{"compound": "Sr5Si2N6", "space_group": "C2/c", "method": "r2SCAN", "atomic volume [Å³/atom]": 16.6}
{"compound": "Ir5 Mn3", "space_group": "Cmmm, #65", "method": "r2SCAN", "atomic volume [Å³/atom]": 13.8}
{"compound": "As1 In1 Se1 Zn1", "space_group": "R3m, #160", "method": "HSE06+D3", "atomic volume [Å³/atom]": 25.0}
{"compound": "Cu1 O3 Ta1", "space_group": "C2/m, #12", "method": "r2SCAN", "atomic volume [Å³/atom]": 13.7}
{"compound": "Li1 Mg1 Pd1 Sn1", "space_group": "F-43m, #216", "observed": "volume = 16.54 Å³/atom (diffraction)", "method": "r2SCAN+rVV10", "atomic volume [Å³/atom]": 16.7}
{"compound": "O4 Y2", "space_group": "P-3m1, #164", "observed": "O4 Y2 (P21/c): volume = 17.16 Å³/atom (diffraction)", "method": "r2SCAN", "atomic volume [Å³/atom]": 13.6}
{"compound": "Zr2ZnN", "space_group": "P63/mmc", "method": "PBEsol", "atomic volume [Å³/atom]": 15.9}
{"compound": "Ga2 P4 Sn1 Zn1", "space_group": "I-42m, #121", "method": "r2SCAN", "atomic volume [Å³/atom]": 21.4}